We ran r²SCAN on Hf2CuSb3 in P-4m2 and found that its Drude plasma frequency calculated with r2SCAN is 3.94 eV, its ρ(300 K) for 8 nm × 8 nm wire from r2SCAN is 52.1 μΩ·cm, its electrical resistivity due to phonon scattering at 77 K, calculated with Ziman's formula and the r2SCAN functional is 8.68 μΩ·cm, its phonon-limited temperature coefficient of resistivity α (r2SCAN, 300 K) is 0.35 % per K, its Drude relaxation time at room temperature (r2SCAN) is 7.1 fs and its ratio of the resistivity along the least conductive direction to that along the most conductive is 4.01.
When Hf2InC MAX phase in P63/mmc is calculated with r²SCAN, the Drude plasma frequency calculated with r2SCAN is 4.19 eV, the ρ(300 K) for 8 nm × 8 nm wire from r2SCAN is 19.0 μΩ·cm, the electrical resistivity due to phonon scattering at 77 K, calculated with Ziman's formula and the r2SCAN functional is 1.93 μΩ·cm, the phonon-limited temperature coefficient of resistivity α (r2SCAN, 300 K) is 0.38 % per K, the Drude transport lifetime τtr at room temperature is 22.2 fs and the ρ_max/ρ_min over crystal directions in r2SCAN is 5.03.
We ran r²SCAN on MgPt2Cd in P4/mmm and found that its Drude plasma frequency calculated with r2SCAN is 7.13 eV, its ρ(300 K) for 8 nm × 8 nm wire from r2SCAN is 14.9 μΩ·cm, its electrical resistivity due to phonon scattering at 77 K, calculated with Ziman's formula and the r2SCAN functional is 0.76 μΩ·cm, its phonon-limited temperature coefficient of resistivity α (r2SCAN, 300 K) is 0.35 % per K, its Drude relaxation time at room temperature (r2SCAN) is 25.7 fs and its ratio of the resistivity along the least conductive direction to that along the most conductive is 1.35.
When Li2PdAg2 in I4/mmm is calculated with r²SCAN, the Drude plasma frequency calculated with r2SCAN is 7.37 eV, the ρ(300 K) for 8 nm × 8 nm wire from r2SCAN is 13.5 μΩ·cm, the electrical resistivity due to phonon scattering at 77 K, calculated with Ziman's formula and the r2SCAN functional is 0.92 μΩ·cm, the phonon-limited temperature coefficient of resistivity α (r2SCAN, 300 K) is 0.366 % per K, the Drude relaxation time at room temperature (r2SCAN) is 18.4 fs and the ρ_max/ρ_min over crystal directions in r2SCAN is 1.11.
When 1T-PtTe2 is calculated with r²SCAN, the Drude plasma frequency calculated with r2SCAN is 3.55 eV, the ρ(300 K) for 8 nm × 8 nm wire from r2SCAN is 63.1 μΩ·cm, the electrical resistivity due to phonon scattering at 77 K, calculated with Ziman's formula and the r2SCAN functional is 6.42 μΩ·cm, the phonon-limited temperature coefficient of resistivity α (r2SCAN, 300 K) is 0.35 % per K, the Drude relaxation time at room temperature (r2SCAN) is 11.6 fs and the ratio of the resistivity along the least conductive direction to that along the most conductive is 1.02. Measurements on PtTe2 (P-3m1) find a plasma energy of 3.43 eV (in the basal plane, 10 K, Drude-Lorentz fit to infrared conductivity).
When LaMgPd in P-62m is calculated with r²SCAN, the Drude plasma frequency calculated with r2SCAN is 3.07 eV, the ρ(300 K) for 8 nm × 8 nm wire from r2SCAN is 58.1 μΩ·cm, the electrical resistivity due to phonon scattering at 77 K, calculated with Ziman's formula and the r2SCAN functional is 13.64 μΩ·cm, the phonon-limited temperature coefficient of resistivity α (300 K) is 0.345 % per K, the Drude relaxation time at room temperature (r2SCAN) is 7.9 fs and the ρ_max/ρ_min over crystal directions in r2SCAN is 1.64.
When CaNiSiN in P4/nmm is calculated with r²SCAN, the Drude plasma frequency calculated with r2SCAN is 3.48 eV, the ρ(300 K) for 8 nm × 8 nm wire from r2SCAN is 33.8 μΩ·cm, the electrical resistivity due to phonon scattering at 77 K, calculated with Ziman's formula and the r2SCAN functional is 2.27 μΩ·cm, the phonon-limited temperature coefficient of resistivity α (r2SCAN, 300 K) is 0.42 % per K, the Drude relaxation time at room temperature (r2SCAN) is 15.1 fs and the ρ_max/ρ_min over crystal directions in r2SCAN is 2.24.
We ran r²SCAN on CeRh in Cmcm and found that its Drude plasma frequency calculated with r2SCAN is 3.57 eV, its ρ(300 K) for 8 nm × 8 nm wire from r2SCAN is 33.4 μΩ·cm, its electrical resistivity due to phonon scattering at 77 K, calculated with Ziman's formula and the r2SCAN functional is 5.36 μΩ·cm, its phonon-limited temperature coefficient of resistivity α (r2SCAN, 300 K) is 0.34 % per K, its Drude relaxation time at room temperature (r2SCAN) is 15.3 fs and its ratio of the resistivity along the least conductive direction to that along the most conductive is 1.38.